Calculated properties

Q: What does r²SCAN-L give for silver arsenide in Pmmn, orthorhombic?
A: The volume is 18 Å³ per atom.

Task: estimate the DFT-PBEsol result for Al₃N₄Sc in Amm2, orthorhombic (+2% biaxial strain in the (010) plane).
Answer: volume 12 Å³ per atom

Q: What does hybrid DFT (HSE06) give for HfN₂Ti₂Zr in Pm, monoclinic?
A: The volume is 14 Å³ per atom.

Experiment gives SiC (24-layer polytype, R3m) at ambient pressure a volume of 10.37 Å³/atom (diffraction).
Task: estimate the DFT-PBEsol result for silicon carbide in I2₁2₁2₁, orthorhombic (at 10 GPa).
Answer: volume 10 Å³ per atom

Task: estimate the DFT-PBEsol result for InIrPdSc in I-4m2, tetragonal.
Answer: volume 17 Å³ per atom

Task: estimate the r²SCAN+D3(BJ)-ATM result for GaNTi₂ in R-3m, rhombohedral.
Answer: volume 13 Å³ per atom

Task: estimate the DFT-PBEsol result for AlB₂N₃ in Imm2, orthorhombic (+1% biaxial strain in the (010) plane).
Answer: volume 7 Å³ per atom

Task: estimate the optB88-vdW result for Hg₄Po₂SSe in I-4, tetragonal.
Answer: volume 35 Å³ per atom

Task: estimate the r²SCAN+rVV10 result for Nb4Pt in Fmmm.
Answer: volume 17 Å³ per atom

Q: What does DFT-PBEsol give for InSi in Cmcm, orthorhombic?
A: The volume is 21 Å³ per atom.

Task: estimate the PBE0 result for CsGeI₆Sb in P312, trigonal (at 4 GPa).
Answer: volume 40 Å³ per atom

Q: What does rSCAN give for RbAg2H2F in I4/mmm?
A: The volume is 17 Å³ per atom.

Task: estimate the DFT (LDA) result for BaMgTe2 in R-3m.
Answer: volume 33 Å³ per atom

Task: estimate the PET-OMAD-S (machine-learned potential) result for Ag₂GaSSe₃Tl in P1, triclinic.
Answer: volume 25 Å³ per atom

Task: estimate the Hartree-Fock+SOC result for TaP in I41md (+1.6% biaxial strain in the (001) plane).
Answer: volume 17 Å³ per atom

Q: What does DFT (r2SCAN) give for La2Cu2I in P-6m2?
A: The volume is 28 Å³ per atom.

Task: estimate the hybrid DFT (HSE06) result for SnTaSbO6 in C2.
Answer: volume 13 Å³ per atom

Q: What does hybrid DFT (HSE06) give for MnFe2Sn3 in Cmmm?
A: The volume is 20 Å³ per atom.

When CdO (Fm-3m) is measured, the volume is 12.94 Å³/atom (diffraction).
Task: estimate the hybrid DFT (HSE06) result for monteponite (cadmium oxide).
Answer: volume 13 Å³ per atom

Q: What does DFT (LDA) give for Ir₃Si in I4/mcm, tetragonal?
A: The volume is 13 Å³ per atom.

Task: estimate the DFT (r2SCAN) result for BaMgAg2V2O8 in P-3 (+2.25% uniaxial strain along [1-100]).
Answer: volume 14 Å³ per atom

Measurements on unstrained AgCl (Fm-3m) find a volume of 21.33 Å³/atom (diffraction).
Q: What does GFN1-xTB (tight binding) give for rocksalt silver chloride in Fm-3m, cubic (-1.6% uniaxial strain along [111])?
A: The volume is 22 Å³ per atom.

Task: estimate the GFN1-xTB (tight binding) result for Rh₇Ru in Fm-3m, cubic.
Answer: volume 14 Å³ per atom

Task: estimate the rev-vdW-DF2 result for Bi₂S₂Se in R-3m, rhombohedral (-0.8% uniaxial strain along [1-100]).
Answer: volume 27 Å³ per atom

Task: estimate the r²SCAN+rVV10 result for AuCMnSc₂ in P4/mmm, tetragonal (at 4 GPa) (remark: not the ground state).
Answer: volume 15 Å³ per atom

Q: What does HSE06+D3(BJ) give for AsP in P-3m1, trigonal (at 2 GPa)?
A: The volume is 19 Å³ per atom.

Task: estimate the hybrid DFT (HSE06) result for SSn₄Sr₂Te₅ in C2/m, monoclinic.
Answer: volume 33 Å³ per atom

Q: What does SCAN give for TiNbMoCo in F-43m?
A: The volume is 15 Å³ per atom.

Task: estimate the DFT-PBEsol result for NaRbSe₂Zn in I-4m2, tetragonal.
Answer: volume 26 Å³ per atom

Q: What does HSEsol give for GaIn4As3Sb2 in R3m?
A: The volume is 29 Å³ per atom.

Task: estimate the r²SCAN+D3(BJ) result for GePbS₆Se₂Zr₂ in Cm, monoclinic.
Answer: volume 24 Å³ per atom

Task: estimate the OFR2 result for AlNi₂V in Fm-3m, cubic.
Answer: volume 12 Å³ per atom